Simulation summary

crystal	space group	system	functional	remark	B0 [GPa]	expt.
Sc₂LuAlO₆	R3, rhombohedral	-	SevenNet-0 (machine-learned potential)	-	180	-
WMo₃S₈	Imm2, orthorhombic	-	PET-OMat-S+D3(BJ) (machine-learned potential)	-	59	-
YF3	Pm-3m	-	PET-MAD-S 1.6 (machine-learned potential)	-	81	-
In6PAs5	Cm	-	GFN1-xTB (tight binding)	-	55	-
C	R3̄, rhombohedral	-	non-SCC DFTB (tight binding)	-	348	C (diamond, Fd-3m): bulk modulus 446 GPa
KNaAl₂Te₄	I422, tetragonal	-	vdW-DF-cx	-	25	-
Sn4Ge4SeTe7	Cm	-	PET-MAD-S 1.6 (machine-learned potential)	-	26	-
Sn₅Ge₇	P3, trigonal	-	GFN1-xTB (tight binding)	-	65	-
Mn	Im3̄m, cubic	-	PBE	not the ground state; doubtful	247	Mn (I-43m): bulk modulus 131 GPa (powder, X-ray diffraction in a diamond anvil cell to 42 GPa)
InBP2	R3m	-	PET-OMat-S (machine-learned potential)	-	81	-
BiSbTe₃	R3m, rhombohedral	-	r²SCAN+D3(BJ)	-	31	-
Bi₄Sb	I4/mmm, tetragonal	-	PET-OMAD-S (machine-learned potential)	-	59	-
YAl3Ga2N6	P3m1	-	MACE-MPA-0 (machine-learned potential)	-	209	-
PtPdSi	F4̄3m, cubic	-	PET-MAD-S 1.6 (machine-learned potential)	-	175	-
Pb₉Si₇	Cm, monoclinic	-	PET-MAD-S 1.6 (machine-learned potential)	-	46	-
Cd₄Se₃Te	Pmm2, orthorhombic	at the lattice parameters of Hg₄Se₃Te	LDA	-	48	-
Hf3Nb3C2N4	C2/m	-	PET-OMat-S (machine-learned potential)	-	260	-
Zn₂HfSnO₆	R3, rhombohedral	-	MACE-MPA-0+D3(BJ) (machine-learned potential)	-	145	-
AlN	Fm-3m	-	revPBE+D3(BJ)	-	270	bulk modulus 221 GPa (rocksalt)
Cu2SnO4	I-42m	-	SevenNet-l3i5 (machine-learned potential)	doubtful: it relaxed to a cell whose proportions differ from the given one's by over 8%	60	-
Au₃Cu₄	Imm2, orthorhombic	-	EAM (force field)	doubtful: it relaxed to a cell whose proportions differ from the given one's by over 8%	197	-
CoFe	P-6m2	-	EAM (force field)	-	156	CoFe (Pm-3m): bulk modulus 188 GPa (300 K)
pyrite-type CdS₂	Pa3̄, cubic	-	PBE	-	57	-
Cu	Fm-3m	-	GFN1-xTB (tight binding)	-	72	bulk modulus 140 GPa (fcc)
zinc-blende GaSb	F-43m	-	LDA	-	56	bulk modulus 56.35 GPa (cubic, 298 K)
SrZnSn₂O₆	R3, rhombohedral	-	PBEsol	-	122	-
Sr₂ScTaO₆	P4/mmm, tetragonal	-	SevenNet-0 (machine-learned potential)	-	150	-
Ba2InVO6	P4/mmm	-	PET-MAD-S 1.6 (machine-learned potential)	-	143	-
NbSi₇C₈	Cm, monoclinic	-	SevenNet-0 (machine-learned potential)	-	195	-
SiGe	R3	-	GFN1-xTB (tight binding)	-	77	-
α-W	-	-	CHGNet 0.3.0 (machine-learned potential)	-	264	bulk modulus 300 GPa (single crystal, from elastic constants)
rock salt HfN	-	-	r²SCAN	-	292	bulk modulus 306 GPa (rock salt)